First-principles data

We ran PBEsol on cubic BAs (F-43m) (at 9 GPa) and found that its lattice constant a is 4.691 Å, its density is 5.517 g/cm³, its mean distance to the nearest neighbour is 2.031 Å, its shortest distance from As to its first shell of neighbours is 2.031 Å, its longest distance from As to its first shell of neighbours is 2.031 Å and its change in volume is -5.523 %. Measurements on BAs (F-43m) at ambient pressure find a = 4.777 Å. Measurements on BAs (zincblende, F-43m) at ambient pressure find a density of 5.22 g/cm³ (300 K). When TaNbC2 (P-6m2, no. 187) is calculated with PBEsol (remark: without LO-TO splitting), the highest zone-center phonon frequency is 688 cm⁻¹. We ran vdW-DF2 on tetragonal barium peroxide (+1.2% (001) biaxial strain) and found that its energy relative to the unstrained cell is 2.556 meV/atom and its mean in-plane stress, positive in tension is 1.812 GPa. When rock-salt hafnium nitride (+3% [001] uniaxial strain, lateral dimensions fixed) is calculated with optB86b-vdW, the density of states within about 0.2 eV of the Fermi level is 0.318 states/eV per atom, the mean Fermi velocity is 10.37 10⁵ m/s, the Drude plasma energy (mean over directions) is 9.011 eV, the Drude plasma energy (in the basal plane) is 9.122 eV, the Drude plasma energy (along c) is 8.786 eV and the resistivity times mean free path, ρλ (mean over directions) is 6.701 10⁻¹⁶ Ω m². As measured, HfN (Fm-3m) has a plasma energy of 7.3 eV (film, 295 K, Drude-Lorentz fit to published optical spectra), a plasma energy of 8.01 eV (film, 295 K, Drude-Lorentz fit to published optical spectra) and a plasma energy of 8.09 eV (film, 295 K, Drude-Lorentz fit to published optical spectra). When Cd2SeTe (R3m) is calculated with PBEsol, the shear modulus (Hill average) is 14.56 GPa, the Young's modulus (Hill average) is 39.52 GPa, the elastic constant C11 is 69.71 GPa, the elastic constant C12 is 35.71 GPa and the elastic constant C13 is 32.36 GPa. We ran r2SCAN+D3(BJ) on Ca4SO3 (Pm-3m, no. 221) (remark: doubtful: it includes the strain energy of another functional's geometry) and found that its energy of mixing from CaS and CaO in the Fm-3m structure is 269.5 meV/atom. We ran PBEsol on TiMoSi (I41md) (remark: without LO-TO splitting) and found that its highest zone-center phonon frequency is 412 cm⁻¹. When beta-tin Si (I41/amd) is calculated with PET-OMAD-S (machine-learned potential), the bulk modulus is 112 GPa. In the lab, Si (cubic diamond, Fd-3m) shows a bulk modulus of 98 GPa (298 K). We ran PBEsol on D022 titanium trialuminide (+0.75% (001) biaxial strain) and found that its lowest optical phonon at the zone centre (negative if imaginary) is 200.5 cm⁻¹, its resistivity from phonons at 300 K (in the basal plane) is 10.54 μΩ cm, its resistivity from phonons at 300 K (along c) is 11.14 μΩ cm, its electron-phonon coupling constant λ is 0.168 and its electrons' mean free path at 300 K is 14.32 nm. Measurements on TiAl3 (I4/mmm) find a resistivity of 20 μΩ cm (film, approximate value). We ran HSE06@PBE on Ga3NP2 (Imm2, no. 44) and found that its calculated smallest direct gap is 1.154 eV. We ran WC on zinc-blende ZnS (F-43m) and found that its calculated smallest direct gap is 2.052 eV. Experiment gives it a band gap of 3.6 eV (sphalerite). When TiMoCo6 (P-6m2, no. 187) is calculated with PBEsol, the bulk modulus is 269 GPa. We ran MACE-MPA-0 (machine-learned potential) on magnesium cyanamide (MgCN2) (R-3m, no. 166) (+1.2% (0001) biaxial strain) and found that its volume is 12 Å³ per atom. When AlB3N4 (P-4m2, no. 115) (-0.75% (100) biaxial strain) is calculated with PBE0@PBE, the calculated smallest direct gap is 5.434 eV. We ran PBEsol on MgZnSn (F-43m, no. 216) and found that its elastic constant C44 is 27.93 GPa, its Poisson's ratio (Hill average) is 0.303, its longitudinal speed of sound in a polycrystal is 4.064 km/s, its transverse speed of sound in a polycrystal is 2.160 km/s and its elastic Debye temperature is 258.7 K. When antiperovskite Sr3NSb is calculated with HSE06, the calculated smallest direct gap is 0.932 eV. In the lab, Sr3NSb (Pm-3m) shows an optical gap of 1.15 eV (at an unstated temperature, by diffuse reflectance, on a powder).